DFT results

| Formula | Space group | Method | Theoretical Eg [eV] | expt. |
|---|---|---|---|---|
| BaZnOS | Cmcm | DFT-HSE06 | 3.38 | band gap = 3.9 eV (powder, diffuse reflectance) |